Calculated properties

SrIn2SnO6 in R-3 by HSE -> electron effective mass m* 0.34 m₀
InGaP2 in P3m1 by r²SCAN -> electron effective mass m* 0.12 m₀; vs experiment: InGaP2 (alloy, F-43m): electron mass 0.092 m_e (film, optically detected cyclotron resonance)